Compound & Space group & System & Theory & Remark & Result & measured \\
\hline
W$_2$MoTa & Fm-3m & - & PBEsol & - & near-Fermi-level density of states (DOS, window half-width ≈ 0.2 eV) 0.407 states/eV per atom; modulus of rigidity (Hill average) 125.6 GPa; polycrystalline Young's modulus (Hill) 328.7 GPa; c$_{11}$ 483.1 GPa; c$_{12}$ 187.6 GPa; c$_{44}$ 112.7 GPa & - \\
La2YBiTe2 & Imm2 & +2.4% uniaxial strain along [001] & LDA & - & near-Fermi-level density of states (DOS, window half-width ≈ 0.2 eV) 0.518 states/eV per atom & - \\
Nb3Au5 & P4/mmm & - & BEEF-vdW & - & near-Fermi-level density of states (DOS, window half-width ≈ 0.2 eV) 0.854 states/eV per atom & - \\
Ag$_5$ZrLu$_4$ & P4/mmm & [001]–[110] shear strain: +5.4% & PBEsol & - & near-Fermi-level density of states (DOS, window half-width ≈ 0.2 eV) 0.778 states/eV per atom; energy relative to the unstrained structure 8.367 meV/atom; shearing stress (τ) 2.436 GPa & - \\
FeMnNbSc & P4$_2$/mmc & +3% (001) biaxial strain & AM05 & - & near-Fermi-level density of states (DOS, window half-width ≈ 0.2 eV) 0.955 states/eV per atom; near-E$_F$ spin polarization -50.72 %; maximum site-projected spin moment 0.545 μB; energy relative to the unstrained structure 25.55 meV/atom; half-trace of the in-plane stress tensor (compression negative) 9.431 GPa & - \\
Sn$_4$CuNi$_2$Co & P3m1 & - & MVS & - & near-Fermi-level density of states (DOS, window half-width ≈ 0.2 eV) 0.569 states/eV per atom & - \\
Mn$_2$YbGe$_2$ & I4/mmm & - & r²SCAN & not the ground state; 4f moments left out & near-Fermi-level density of states (DOS, window half-width ≈ 0.2 eV) 0.396 states/eV per atom; near-E$_F$ spin polarization 2.70 %; maximum site-projected spin moment 3.836 μB & ordered moment = 3.03 μB (powder, for Mn, 10 K, neutron diffraction) \\
Rh$_3$Pu & Pm-3m & +2.4% (111) biaxial strain & HSE06 & doubtful: the cells may be in different spin or electronic states, so their differences needn't come from the stated change & near-Fermi-level density of states (DOS, window half-width ≈ 0.2 eV) 0.844 states/eV per atom; mean Fermi velocity ⟨v$_F$⟩ 3.905 10⁵ m/s; energy relative to the unstrained structure -56.39 meV/atom; half-trace of the in-plane stress tensor (compression negative) 8.812 GPa & - \\
Ni$_7$Mn & Im-3m & - & HSE06 & - & near-Fermi-level density of states (DOS, window half-width ≈ 0.2 eV) 0.254 states/eV per atom; near-E$_F$ spin polarization 29.47 %; maximum site-projected spin moment 3.943 μB & - \\
WTaC$_2$ & Imm2 & cell parameters taken from TaWN$_2$ & r²SCAN & - & near-Fermi-level density of states (DOS, window half-width ≈ 0.2 eV) 0.576 states/eV per atom; modulus of rigidity (Hill average) 234.2 GPa; polycrystalline Young's modulus (Hill) 590.9 GPa; Poisson's ratio (Voigt–Reuss–Hill average) 0.262; polycrystalline P-wave velocity 6.856 km s⁻¹; transverse sound velocity v$_t$ of the polycrystalline aggregate 3.896 km s⁻¹ & - \\
Ni$_4$PtFe$_3$ & C2/m & -3% (010) biaxial strain & r²SCAN & - & near-Fermi-level density of states (DOS, window half-width ≈ 0.2 eV) 0.524 states/eV per atom; near-E$_F$ spin polarization -47.05 %; maximum site-projected spin moment 3.017 μB & - \\
Mn2CoPb3 & Cmmm & on the lattice of Mn2CoSn3 & PBEsol & - & near-Fermi-level density of states (DOS, window half-width ≈ 0.2 eV) 0.785 states/eV per atom; near-E$_F$ spin polarization -46.58 %; maximum site-projected spin moment 2.236 μB; M$_{orb}$ for the most magnetic atomic species 0.070 μB & - \\